First-principles data

- Ag3VTe4 [P-43m]: r2SCAN+rVV10 mean atomic volume 32 Å3/atom
- CsMoO$_4$H [P2$_1$/c]: DFT-HSE06 mean atomic volume 20 Å3/atom
- Mg$_2$NaKH$_6$ [Fm$\bar{3}$m]: DFT-r2SCAN mean atomic volume 12 Å3/atom
- PdSrF$_4$ [I4/mcm]: DFT-r2SCAN mean atomic volume 15 Å3/atom
- Cs$_3$As$_2$I$_9$ [P$\bar{3}$m1]: r2SCAN+rVV10 mean atomic volume 42 Å3/atom
- NbNaO$_2$ [P6$_3$/mmc]: DFT-r2SCAN mean atomic volume 11 Å3/atom [expt.: volume 11.01 Å³/atom (diffraction)]
- RuAc$_2$SiAs [P4/nmm]: DFT-r2SCAN mean atomic volume 28 Å3/atom
- Sc$_5$Li$_4$Po$_6$Te$_4$ [P$\bar{3}$m1]: r2SCAN+rVV10 mean atomic volume 28 Å3/atom
- GaZn$_2$Se$_3$Cl [P1]: DFT (LDA) mean atomic volume 23 Å3/atom
- GdCsTe$_4$ [P4/nbm]: r2SCAN+rVV10 mean atomic volume 37 Å3/atom
- TaBaN$_2$ [R$\bar{3}$m]: DFT-PBE mean atomic volume 15 Å3/atom
- wurtzite ZnSe [P63mc]: r2SCAN+rVV10 mean atomic volume 22 Å3/atom [expt.: volume 22.39 Å³/atom (diffraction)]
- PaBaO$_3$ [Pm$\bar{3}$m]: DFT-r2SCAN mean atomic volume 18 Å3/atom
- Zn$_3$SbI$_3$ [R3m]: r2SCAN+D4 mean atomic volume 33 Å3/atom
- ZnGa8As9 [I-4m2]: DFT-r2SCAN mean atomic volume 23 Å3/atom
- Pd$_2$YSr [P4/mmm]: DFT (LDA) mean atomic volume 22 Å3/atom
- Be$_4$Ni$_2$C [I4/mmm]: DFT-r2SCAN mean atomic volume 8 Å3/atom
- YSrKF$_6$ [Imm2]: DFT-r2SCAN mean atomic volume 16 Å3/atom
- InNiAsO$_6$ [P312]: r2SCAN+rVV10 mean atomic volume 10 Å3/atom
- Ga$_5$Ag$_5$Te$_6$S$_4$ [I$\bar{4}$2d]: r2SCAN+rVV10 mean atomic volume 26 Å3/atom
- β-ZrNCl: r2SCAN+D4 mean atomic volume 18 Å3/atom [expt.: volume 17.29 Å³/atom (diffraction)]
- ReRh2Pt [P4mm]: DFT-r2SCAN mean atomic volume 14 Å3/atom
- KRh2ZnAs [I4/mmm]: r2SCAN+rVV10 mean atomic volume 19 Å3/atom
- Ba(OH)I [Pnma]: r2SCAN+rVV10 mean atomic volume 25 Å3/atom
- CoErGe$_2$ [Cmcm]: DFT-r2SCAN mean atomic volume 17 Å3/atom
- Cd3(OH)6·2H2O [C2/m]: r2SCAN+D4 mean atomic volume 9 Å3/atom
- Al$_8$Tc$_4$Ca [I4/mmm]: DFT-r2SCAN mean atomic volume 16 Å3/atom
- ZnWO4 [P2/c]: DFT-r2SCAN mean atomic volume 11 Å3/atom [expt.: volume 11.07 Å³/atom (293 K, diffraction)]
- Ir$_2$ZnSe$_4$ [Fd$\bar{3}$m]: DFT-r2SCAN mean atomic volume 21 Å3/atom
- TiYSi [P4/nmm]: DFT-r2SCAN mean atomic volume 21 Å3/atom
- Ti$_2$NdKO$_6$ [P4/mmm]: DFT-r2SCAN mean atomic volume 15 Å3/atom
- Sn$_3$In$_2$Ir$_6$B$_2$ [P$\bar{6}$2m]: DFT (LDA) mean atomic volume 16 Å3/atom